- tetragonal Y$_2$SbTe (P4/mmm, no. 123), point defect As$_{Sb}$, 1 in every 8 substituted: HSE06 (remark: doubtful) near-Fermi-level density of states (DOS, window half-width ≈ 0.4 eV) 0.301 states/eV per atom
- orthorhombic VPt$_2$Pd$_6$ intermetallic (Fmmm, no. 69): PET-OMat-S (machine-learned potential) (remark: without LO-TO splitting) highest Γ-point phonon frequency 203 1/cm
- tetragonal zirconium nickel germanide (Zr$_4$NiGe) (I422, no. 97), point defect As$_{Ge}$, 1 in every 4 substituted: HSE06 (remark: doubtful: it includes the strain energy of another functional's geometry) substitution energy -1.0 eV
- monoclinic SnPt$_2$S$_2$Se$_4$ (C2/m, no. 12), free-standing 2D crystal, 1 layer thick: TM electron affinity 4.4 eV
- tetragonal titanium vanadium nitride (Ti$_5$V$_3$N$_2$) (I4/mmm, no. 139): PET-OMAD-S (machine-learned potential) shear modulus (VRH average) 74.66 GPa, E$_{Hill}$ 197.9 GPa, highest zone-center phonon frequency of the computed cell 689.5 1/cm, Poisson's ratio (Hill) 0.325, v$_L$ (polycrystal) 7.366 km s⁻¹, transverse elastic wave velocity in the polycrystal 3.749 km s⁻¹
- monoclinic PbBiO$_2$F (P2$_1$/m, no. 11), point defect Vac$_{F}$ (q = 0), 30-atom supercell: r²SCAN (remark: doubtful: the moment doesn't fit the electron count, so bands are partly filled on this k-mesh) calculated largest spacing between adjacent energy levels near the Fermi level 2.049 eV, calculated E$_{gap}$ (HOMO-LUMO) 0.000 eV
- BeOsSi (I4mm): PET-OMat-S+D3(BJ) (machine-learned potential) min. optical phonon freq. at Γ (imag. as negative) 292.5 1/cm
- RbNa2H3 (Immm): N12-SX calculated minimum direct energy gap 4.165 eV
- MgZnHf2N4 (C2): r2SCANh (remark: doubtful: it includes the strain energy of another functional's geometry) mixing energy relative to ZnHfN$_2$ and MgHfN$_2$ in the I$\bar{4}$2d structure 0.769 meV/atom
- rhombohedral copper indium telluride (CuInTe$_2$) (R3m, no. 160), point defect Vac$_{In}$ (q = 0), 28-atom supercell: rev-vdW-DF2 near-Fermi-level density of states (DOS, window half-width ≈ 0.4 eV) 0.365 states/eV per atom
- cubic hafnium vanadium fluoride (HfVF$_6$) (Fm$\bar{3}$m, no. 225), point defect Va$_{F}$ (q = 0), 32-atom supercell, referenced to the pure elements: r2SCAN+D3(BJ)-ATM formation enthalpy 6.7 eV
- orthorhombic SrB$_4$O$_7$ (Pmn2$_1$, no. 31), point defect Ge$_{B}$ (site 2 of 2), 1 in every 16 substituted: DD-r2SCANH (remark: doubtful) calculated largest spacing between adjacent energy levels near the Fermi level 4.335 eV; vs measured: undoped SrB4O7 (orthorhombic Pmn21): optical gap 10.33 eV (optical absorption edge)
- monoclinic Bi$_3$SbS$_2$Se$_2$Te$_2$ (Cm, no. 8): r2SCAN+D3(BJ) ρ 6.868 g/cc, average nearest-neighbor distance ⟨d$_{NN}$⟩ 2.862 Å, a 19.98 Å, b-axis length 4.148 Å, unit cell dimension c 7.193 Å, conventional-cell β 96.13 deg
- ZnO (R3m), (11-20) surface, 4.8 Å film: r²SCAN calculated band gap 2.0 eV; vs measured: bulk ZnO (P63mc): band gap 3.24 eV (powder, diffuse reflectance)
- orthorhombic Ru$_2$Co$_3$NiAl$_6$ intermetallic (Pmmm, no. 47), point defect C$_{i}$ (q = 0), 24-atom supercell: PBEsol near-Fermi-level density of states (DOS, window half-width ≈ 0.4 eV) 0.457 states/eV per atom, DOS spin polarization near E$_F$ 1.34 %, net spin magnetic moment per cell 0.520 Bohr magnetons, largest on-site spin moment 0.152 Bohr magnetons
- tetragonal lithium silver chloride (LiAgCl$_2$) (P$\bar{4}$m2, no. 115), point defect Ag$_{i}$ (q = 0), 32-atom supercell: r2SCAN+D4 net spin magnetic moment per cell 1 Bohr magnetons, largest on-site spin moment 0.128 Bohr magnetons
- SrIrIn2Ga2 (Pmma), neutral Ir interstitial, 24-atom cell, from the pure elements: PET-MAD-S 1.6 (machine-learned potential) formation enthalpy 0.6 eV
- tetragonal TaNi$_2$Zn intermetallic (P4/mmm, no. 123): AM05 near-Fermi-level density of states (DOS, window half-width ≈ 0.4 eV) 0.613 states/eV per atom
- monoclinic CuBSSe (Cc, no. 9), (010) face, 7.2 Å thick: PBEsol+D3(BJ) calculated band gap 1.2 eV
- hexagonal Al$_3$As$_2$Sb (P6$_3$mc, no. 186), point defect Sn$_{As}$ (site 1 of 2), 1 in every 16 substituted: r²SCAN a 4.127 Å, unit cell dimension c 20.55 Å, average bond length at the dopant site (4 nearest neighbors) 2.602 Å, relative change in mean atomic volume 1.056 %
- rhombohedral Pt$_3$Cu$_2$ intermetallic (R$\bar{3}$m, no. 166): PBEsol near-Fermi-level density of states (DOS, window half-width ≈ 0.4 eV) 0.835 states/eV per atom
- tetragonal YScGa intermetallic (P4/nmm, no. 129), (100) face, 12.7 Å thick: HSE06 calculated band gap 0.0 eV
- CoZnSn intermetallic, slab model of the (100) surface, roughly 10 angstroms thick, using the ordered phase's crystallographic axes: LDA near-Fermi-level density of states (DOS, window half-width ≈ 0.2 eV) 0.680 states/eV per atom
- 1T-VSe$_2$, point defect Te$_{Se}$, 1 in every 18 substituted: PBEsol+DMFT maximum PM-phase persistent d-shell moment 0.810 Bohr magnetons, highest instantaneous on-site magnetic moment of the d electrons 2.015 Bohr magnetons
- tetragonal potassium thallium chloride (KTlCl$_4$) (I4$_1$/a, no. 88), (001) face, 3.8 Å thick: r²SCAN surface energy per unit area 0.1 J m-2
- Pd4AuZn5 (P4/mmm): N12 near-Fermi-level density of states (DOS, window half-width ≈ 0.4 eV) 0.280 states/eV per atom
- cubic Ni$_6$BSn$_2$ (Fm$\bar{3}$m, no. 225), (111) face, 17.4 Å thick: PBEsol near-Fermi-level density of states (DOS, window half-width ≈ 0.2 eV) 0.675 states/eV per atom
- rhombohedral Ti$_3$Mo$_2$ intermetallic (R$\bar{3}$m, no. 166), (0001) face, 18.3 Å thick: N12 WF 3.4 eV
- trigonal strontium zirconium iron oxide (Sr$_3$ZrFe$_2$O$_9$) (P$\bar{3}$m1, no. 164), point defect Rh$_{Fe}$, 1 in every 6 substituted: r²SCAN a 5.557 Å, unit cell dimension c 6.828 Å, average bond length at the dopant site (6 nearest neighbors) 1.994 Å, relative change in mean atomic volume 0.073 %
- MgMn2Rh3 (P4/mmm), neutral Rh-on-Mn antisite, 24-atom cell, from the pure elements: SOGGA (remark: doubtful: it includes the strain energy of another functional's geometry) formation enthalpy 1.0 eV
- Ta2O5 (Cmmm): r2SCANh calculated largest spacing between adjacent energy levels near the Fermi level 3.440 eV, calculated E$_{gap}$ (HOMO-LUMO) 3.440 eV; vs measured: Ta2O5 (phase not stated): band gap 3.9 eV
- tetragonal hafnium selenide (Hf$_5$Se$_4$) (I4/m, no. 87), (110) face, 21.9 Å thick: HSE12 calculated band gap 0.0 eV